DFT results

Sn₃HfS₆Se₂ [C2/m], As_S (next to 3 Sn), on 1 of 12 sublattice sites | hybrid DFT (HSE06) | theoretical widest gap in the density of states around E_F: 0.448 eV | theoretical gap between the highest occupied and lowest unoccupied levels: 0.448 eV | total magnetization of the cell: 1 Bohr magnetons | largest local spin magnetic moment μ_spin: 0.400 Bohr magnetons
Al₈P₃As₂Sb₃ [Cm] | r²SCAN+D3(BJ)-ATM | theoretical widest gap in the density of states around E_F: 0.787 eV | theoretical gap between the highest occupied and lowest unoccupied levels: 0.787 eV
Al₃Ga₂P₃Sb₂ [Imm2], neutral Ga_P (next to 4 Al), 30-site supercell | hybrid DFT (HSE06) (remark: doubtful) | theoretical widest gap in the density of states around E_F: 0.624 eV | total magnetization of the cell: 0.500 Bohr magnetons | largest local spin magnetic moment μ_spin: 0.070 Bohr magnetons
CuBaPS₄ [I4̄], Ni_Cu, on 1 of 4 sublattice sites | DD-r²SCANH | theoretical widest gap in the density of states around E_F: 3.463 eV | theoretical gap between the highest occupied and lowest unoccupied levels: 3.463 eV | total magnetization of the cell: 1 Bohr magnetons | largest local spin magnetic moment μ_spin: 0.890 Bohr magnetons
zinc metasilicate [Ibam], Nb_Zn, x_Nb = 25% | hybrid DFT (HSE06) | theoretical widest gap in the density of states around E_F: 3.806 eV | theoretical gap between the highest occupied and lowest unoccupied levels: 0.702 eV | total magnetization of the cell: 3 Bohr magnetons | largest local spin magnetic moment μ_spin: 2.025 Bohr magnetons
GaIn₆P₇ [P1], neutral Ga_In (site 3 of 3), 28-site supercell | BLYP+D3(BJ) | theoretical widest gap in the density of states around E_F: 0.695 eV | theoretical gap between the highest occupied and lowest unoccupied levels: 0.695 eV
hexagonal gallium phosphide, Te_Ga, on 1 of 18 sublattice sites | hybrid DFT (HSE06) (remark: doubtful: the moment doesn't fit the electron count, so bands are partly filled on this k-mesh) | theoretical widest gap in the density of states around E_F: 0.318 eV | theoretical gap between the highest occupied and lowest unoccupied levels: 0.000 eV | total magnetization of the cell: 0.750 Bohr magnetons | largest local spin magnetic moment μ_spin: 0.186 Bohr magnetons [observed: GaP (P63mc): band gap = 2.19 eV (nanostructure, film, 10 K, photoluminescence excitation)]
CdBa₂S₃ [Pnma], P_S (site 1 of 3), on 1 of 24 sublattice sites | hybrid DFT (HSE06) | theoretical widest gap in the density of states around E_F: 1.455 eV | theoretical gap between the highest occupied and lowest unoccupied levels: 1.432 eV | total magnetization of the cell: 1 Bohr magnetons | largest local spin magnetic moment μ_spin: 0.525 Bohr magnetons
ZnCd₅S₅Se [Cm], neutral Se_S (site 4 of 5), 36-site supercell | hybrid DFT (HSE06) | theoretical widest gap in the density of states around E_F: 2.069 eV | theoretical gap between the highest occupied and lowest unoccupied levels: 2.069 eV
Ga2Te5 [No. 87], gold incorporated on the tellurium sublattice (4-fold site), substituted fraction x = 1/20 | r²SCAN+rVV10 | theoretical widest gap in the density of states around E_F: 0.601 eV | theoretical gap between the highest occupied and lowest unoccupied levels: 0.000 eV [observed: Ga2Te5 (I4/m): smallest direct gap = 1.36 eV (film, optical absorption corrected for scattering)]
IrSr₄O₆ [R3̄c], Se_O, on 1 of 24 sublattice sites | PBE0 (remark: doubtful) | theoretical widest gap in the density of states around E_F: 2.110 eV
Hg3Zn5SSe7 [Pm] | r²SCAN+D3(BJ)-ATM+SOC | theoretical widest gap in the density of states around E_F: 0.611 eV | theoretical gap between the highest occupied and lowest unoccupied levels: 0.611 eV
BiLa₃O₆ [R3̄], P_O (site 2 of 2), on 1 of 24 sublattice sites | DFT (PBEsol) | theoretical widest gap in the density of states around E_F: 2.287 eV | theoretical gap between the highest occupied and lowest unoccupied levels: 0.281 eV
PtS2O8 [C2/m], Sb substituting for Pt, 1 in 4 | HSE06+D3(BJ) (remark: doubtful) | theoretical widest gap in the density of states around E_F: 1.360 eV
Ga₂SnO₄ [Ama2], N_O (site 1 of 3), on 1 of 24 sublattice sites | hybrid DFT (HSE06) | theoretical widest gap in the density of states around E_F: 2.596 eV | theoretical gap between the highest occupied and lowest unoccupied levels: 1.022 eV | total magnetization of the cell: 1 Bohr magnetons | largest local spin magnetic moment μ_spin: 0.403 Bohr magnetons
Cd₅S₂Se₃ [C2], neutral S_Se (site 2 of 2), 40-site supercell | DD-RSH-CAM | theoretical widest gap in the density of states around E_F: 2.196 eV | theoretical gap between the highest occupied and lowest unoccupied levels: 2.196 eV
InGd₃O₆ [R3̄] | DFT (PBEsol) | theoretical widest gap in the density of states around E_F: 2.856 eV | theoretical gap between the highest occupied and lowest unoccupied levels: 2.856 eV
Cs2NbOCl5 [I4mm], Br substituting for Cl (site 1 of 2), 1 in 20 | DFT-LDA | theoretical widest gap in the density of states around E_F: 1.709 eV | theoretical gap between the highest occupied and lowest unoccupied levels: 1.709 eV
BaP₁₀ [Cmc2₁], Cs_Ba, on 1 of 6 sublattice sites | vdW-DF-cx | theoretical widest gap in the density of states around E_F: 1.258 eV | theoretical gap between the highest occupied and lowest unoccupied levels: 0.000 eV
cubic strontium titanate [Pm3̄m], Ce_Sr, x_Ce = 12.5% | RS-DDH (remark: doubtful: the moment doesn't fit the electron count, so bands are partly filled on this k-mesh) | theoretical widest gap in the density of states around E_F: 1.895 eV | theoretical gap between the highest occupied and lowest unoccupied levels: 0.000 eV | total magnetization of the cell: 1.25 Bohr magnetons | largest local spin magnetic moment μ_spin: 0.965 Bohr magnetons [observed: undoped SrTiO3 (Pm-3m): band gap = 3.2 eV (powder, photoelectrochemical photocurrent spectrum)]
Zn₂Hg₂SeTe₃ [Pm], P_Se (site 1 of 2), on 1 of 4 sublattice sites | hybrid DFT (HSE06) | theoretical widest gap in the density of states around E_F: 0.551 eV | theoretical gap between the highest occupied and lowest unoccupied levels: 0.000 eV
8H-zinc sulfide [P6₃mc], Mo_Zn (site 2 of 4), on 1 of 24 sublattice sites | sX-LDA | theoretical widest gap in the density of states around E_F: 1.697 eV | theoretical gap between the highest occupied and lowest unoccupied levels: 1.019 eV [observed: undoped ZnS (8H, P63mc): band gap = 3.83 eV]
Zn₄Hg₂SeTe₅ [P3m1], neutral Zn_Hg (next to 3 Se and 1 Te), 48-site supercell | HSE03 | theoretical widest gap in the density of states around E_F: 0.489 eV | theoretical gap between the highest occupied and lowest unoccupied levels: 0.489 eV
Al₂MgGeO₆ [C2/c], In_Mg, on 1 of 4 sublattice sites | hybrid DFT (HSE06) | theoretical widest gap in the density of states around E_F: 2.453 eV | theoretical gap between the highest occupied and lowest unoccupied levels: 0.968 eV | total magnetization of the cell: 1 Bohr magnetons | largest local spin magnetic moment μ_spin: 0.333 Bohr magnetons